Simulation summary

RhTe6Br3 [R-3c], S substituting for Br, 1 in 12
functional: rVV10
remark: doubtful
net spin moment of the cell: 0.498 μB
largest spin moment on one atom: 0.058 μB

SrNi<sub>2</sub>In<sub>2</sub> [C2/m], (110)-oriented surface, 11.4 Å thick film
functional: LDA
work function: 4.22 eV

Li<sub>5</sub>AgO<sub>4</sub> [C2/m]
functional: TASK
median energy of the optical transitions: 4.736 eV

Mo2TiWS8 [Pmm2, #25], Sc_Mo center (site 2 of 2), 1/4 substitution
functional: MS0
remark: doubtful: it includes the strain energy of another functional's geometry
substitution energy: -0.78 eV

AgCuAl<sub>6</sub> [Fm-3m]
functional: r²SCAN
lattice constant a: 7.936 Å

Sc<sub>5</sub>Si<sub>3</sub> [I4/mcm], (101)-oriented surface, 7.1 Å thick film
functional: r2SCAN+rVV10
density of states within about 0.2 eV of the Fermi level: 0.964 states/eV per atom

BaPd<sub>8</sub>P<sub>2</sub> [C2/m]
functional: HSE06
density of states within about 0.4 eV of the Fermi level: 0.302 states/eV per atom

TiRh3 [Pm-3m], Pt substituting for Ti, 1 in 8
functional: optB86b-vdW
density of states within about 0.4 eV of the Fermi level: 0.914 states/eV per atom

ScZrNi<sub>2</sub> [Fm-3m], neutral V<sub>Sc</sub>, simulation box of 32 atoms
functional: r²SCAN
density of states within about 0.4 eV of the Fermi level: 0.758 states/eV per atom

BaPdGa<sub>6</sub> [P4/mmm], neutral V<sub>Ga</sub> (next to 5 Ga), simulation box of 32 atoms
functional: SOGGA11
density of states within about 0.4 eV of the Fermi level: 0.378 states/eV per atom

Ni2In3 [P-3m1], Ir substituting for In (6-fold site), 1 in 18
functional: HSE06
remark: doubtful
substitution energy: 1.73 eV

Y<sub>8</sub>CuAs<sub>3</sub>Te<sub>4</sub> [R-3m], P<sub>Te</sub> (site 1 of 2), 1 in every 8 substituted
functional: BEEF-vdW
substitution energy: -0.34 eV

Cd<sub>4</sub>Hg<sub>2</sub>S<sub>3</sub>Se<sub>3</sub> [Pmm2], P<sub>Se</sub> (site 1 of 3), 1 in every 6 substituted
functional: r²SCAN
lattice constant a: 4.210 Å
lattice constant b: 4.208 Å
lattice constant c: 18.28 Å
mean distance from the doped site to its 4 nearest neighbours: 2.520 Å
change in volume per atom: -1.078 %

MgCd<sub>3</sub>Sn<sub>2</sub>O<sub>6</sub> [Pm], neutral V<sub>Sn</sub> (site 1 of 2), simulation box of 24 atoms
functional: rVV10
remark: doubtful: it relaxed to a cell whose proportions differ from the given one's by over 8%
computed widest gap near the Fermi level: 0.238 eV
computed gap between filled and empty levels: 0.238 eV

CaNi<sub>2</sub>Ga [P6<sub>3</sub>/mmc]
functional: PBEsol
density of states within about 0.2 eV of the Fermi level: 0.625 states/eV per atom
shear modulus (Hill average): 33.64 GPa
Young's modulus (Hill average): 87.29 GPa
elastic constant C11: 179.5 GPa
elastic constant C12: 81.56 GPa
elastic constant C13: 22.58 GPa

CuAsSe [Pnma]
functional: r²SCAN
volume: 21.4 Å³ per atom
measured: CuAsSe (Pbcn): volume = 21.29 Å³/atom (diffraction)

CdCN<sub>2</sub> [R-3m], Mn<sub>Cd</sub>, 1 in every 13 substituted
functional: PBEsol
computed widest gap near the Fermi level: 1.426 eV
computed gap between filled and empty levels: 1.426 eV

ScZrS [P4/nmm], In<sub>Sc</sub>, 1 in every 8 substituted
functional: r²SCAN
lattice constant a: 3.654 Å
mean distance from the doped site to its 5 nearest neighbours: 2.925 Å
change in volume per atom: 1.621 %

CrZrTaC<sub>3</sub> [Imm2], N<sub>C</sub> (site 1 of 3), 1 in every 15 substituted
functional: HSE12
density of states within about 0.4 eV of the Fermi level: 0.089 states/eV per atom
spin polarisation near the Fermi level: -30.27 %
net spin moment of the cell: 13.7 μB
largest spin moment on one atom: 2.556 μB

6R-TaSe<sub>2</sub> [R3m], Y<sub>Ta</sub> (site 1 of 2), 1 in every 8 substituted
functional: optB88-vdW
remark: doubtful: the cells may differ in a second way, such as a distortion that only some of them made, so their differences needn't come from the stated change
density of states within about 0.4 eV of the Fermi level: 0.468 states/eV per atom

L12 TiPd<sub>3</sub> [Pm-3m], Sc<sub>Ti</sub>, 1 in every 8 substituted
functional: PBEsol
remark: doubtful: the k-mesh, or the interpolation on it, may be too coarse
density of states within about 0.4 eV of the Fermi level: 0.280 states/eV per atom

SrMg2Ag9 [C2/m], In substituting for Ag (site 1 of 3), 1 in 27
functional: SG4
remark: doubtful: it includes the strain energy of another functional's geometry
substitution energy: -0.20 eV

Zr<sub>5</sub>Ta<sub>3</sub>C<sub>4</sub> [Cm]
functional: r2SCAN+SOC
volume: 15.9 Å³ per atom

Ru3Ir [P63/mmc], (0001) surface, 8.6 Å film
functional: PBEsol
density of states within about 0.2 eV of the Fermi level: 1.133 states/eV per atom